First-principles data

ordered In<sub>0.8</sub>Al<sub>0.2</sub>N (No. 160) by BLYP+D3 => volume per atom 15.2 A^3/atom
vacancy-ordered double perovskite Cs2HfBr6 (Fm-3m) by HISS => volume per atom 37.3 A^3/atom
TiNI (No. 129) by HSE06+D3(BJ) => volume per atom 18.2 A^3/atom; vs experiment: TiNI (Pmmn): volume 20.68 Å³/atom (diffraction)
Mo<sub>3</sub>TiSi<sub>2</sub>C<sub>6</sub> (No. 156) by PBEsol => volume per atom 11.8 A^3/atom
Ni<sub>2</sub>Mn<sub>3</sub> (No. 71) by PET-OMat-S (machine-learned potential) => volume per atom 11.0 A^3/atom
Mg2AgInTe4 (I-42m) by r2SCAN => volume per atom 34.0 A^3/atom
ordered Si<sub>0.5</sub>Ge<sub>0.5</sub> (No. 12) by PBEsol => volume per atom 21.3 A^3/atom
YHBrI (No. 186) by vdW-DF3-opt1 => volume per atom 23.7 A^3/atom
Ga<sub>5</sub>InAs<sub>6</sub> (No. 115) by PET-MAD-S 1.6 (machine-learned potential) => volume per atom 23.7 A^3/atom
AgBS<sub>2</sub> (No. 4) by PET-OMAD-S (machine-learned potential) => volume per atom 17.8 A^3/atom
γ-Mg<sub>2</sub>GeO<sub>4</sub>, under uniaxial strain of +3.6% in the [001] direction by r2SCAN-L => volume per atom 10.2 A^3/atom; vs experiment: unstrained Mg2GeO4 (Fd-3m): volume 10.01 Å³/atom (diffraction)
V<sub>2</sub>CGe MAX phase, at 6 GPa by MS-B86bl => volume per atom 11.4 A^3/atom